Simulation summary

PdPt2Si2 (space group P4/mbm); WC (remark: doubtful: it includes the strain energy of another functional's geometry); formation energy: -0.54 eV atom⁻¹
ordered In0.2Ga0.8P (space group R3m); DFT (PBEsol); formation energy: -0.35 eV atom⁻¹
Ba8Sb3AsH4 (space group I4mm); mBEEF (remark: doubtful: it includes the strain energy of another functional's geometry); formation energy: -1.01 eV atom⁻¹
Lu3ScCS3 (space group Amm2); PET-OMAD-S (machine-learned potential); formation energy: -1.60 eV atom⁻¹
Ta2NbGe2 (space group P4/mbm); DFT (PBEsol); formation energy: -0.39 eV atom⁻¹
Cd2GeAs4 (space group Pnma); r2SCAN+rVV10 (remark: doubtful: it includes the strain energy of another functional's geometry); formation energy: -0.13 eV atom⁻¹
CsLiCdTe2 (space group I-4m2); r2SCAN+SOC (remark: doubtful: it includes the strain energy of another functional's geometry); formation energy: -1.07 eV atom⁻¹
Au5Ag6In3 (space group P3m1); hybrid DFT (HSE06); formation energy: 0.00 eV atom⁻¹
Cd4Si3GeP4As4 (space group P1); DFT (r2SCAN); formation energy: -0.22 eV atom⁻¹
KCuTe (space group P63/mmc); r2SCAN+SOC; formation energy: -0.70 eV atom⁻¹
MnPt4Co5 (space group P4/m); DFT (PBEsol); formation energy: -0.05 eV atom⁻¹
Hg2TeO4 (space group P2/c); DFT-LDA (remark: doubtful: it includes the strain energy of another functional's geometry); formation energy: -0.78 eV atom⁻¹
Hf4CuZn (space group P4/mcc); DFT (r2SCAN); formation energy: -0.11 eV atom⁻¹
Co2FeSi (space group Pm-3m); hybrid DFT (HSE06) (remark: doubtful: it includes the strain energy of another functional's geometry); formation energy: -0.47 eV atom⁻¹ [experiment: Co2FeSi (Fm-3m): formation enthalpy -154 kJ/mol (powder, 298 K, high-temperature direct synthesis calorimetry)]
TeP2O6F2 (space group P-3); PBEsol+D3(BJ) (remark: doubtful: it includes the strain energy of another functional's geometry); formation energy: -2.01 eV atom⁻¹
W8Mo (space group I4/mmm); DFT (PBEsol); formation energy: 0.00 eV atom⁻¹
MgHfBi (space group P4/nmm); vdW-DF3-opt1 (remark: doubtful: it includes the strain energy of another functional's geometry); formation energy: -0.28 eV atom⁻¹
HfTi2MoN4 (space group P2/m); PET-OMat-S (machine-learned potential); formation energy: -1.39 eV atom⁻¹
CaAu2AgAl2 (space group P-3m1); MACE-MPA-0 (machine-learned potential); formation energy: -0.52 eV atom⁻¹
In5Al (space group Cmmm); hybrid DFT (HSE06) (remark: doubtful: it includes the strain energy of another functional's geometry); formation energy: 0.07 eV atom⁻¹
NiAlS2 (space group I-42d); DFT (PBEsol); formation energy: -0.74 eV atom⁻¹
HfCoSi3 (space group Cmmm); PET-OMat-S (machine-learned potential); formation energy: -0.57 eV atom⁻¹
ordered Si0.5Ge0.5 (space group Pnnm); PET-OMat-S (machine-learned potential); formation energy: 0.02 eV atom⁻¹
Zr6MnZn5 (space group Immm); r2SCAN+rVV10 (remark: doubtful: it includes the strain energy of another functional's geometry); formation energy: -0.27 eV atom⁻¹
BiSb2GaSe6 (space group Cm); r2SCAN+rVV10 (remark: doubtful: it includes the strain energy of another functional's geometry); formation energy: -0.34 eV atom⁻¹
In5NP2Sb2 (space group R3m); hybrid DFT (HSE06) (remark: doubtful: it includes the strain energy of another functional's geometry); formation energy: 0.02 eV atom⁻¹
Mg3Ir2RhGa3 (space group P-62m); PET-OMAD-S (machine-learned potential); formation energy: -0.47 eV atom⁻¹
alpha-Li2O; r2SCAN+D3(BJ)-ATM; formation energy: -2.04 eV atom⁻¹ [experiment: formation enthalpy -142.6 kcal/mol (anti-fluorite, 298 K)]
YZrCu2Ga2 (space group P-6m2); DFT (r2SCAN); formation energy: -0.55 eV atom⁻¹
Ta4NbMo (space group Amm2); PET-OMAD-S (machine-learned potential); formation energy: -0.06 eV atom⁻¹
Ag2BiSbSe4 (space group Imma); r2SCAN+SOC (remark: doubtful: it includes the strain energy of another functional's geometry); formation energy: -0.22 eV atom⁻¹
Ir4CuAlGa2 (space group Amm2); r2SCAN+SOC (remark: doubtful: it includes the strain energy of another functional's geometry); formation energy: -0.46 eV atom⁻¹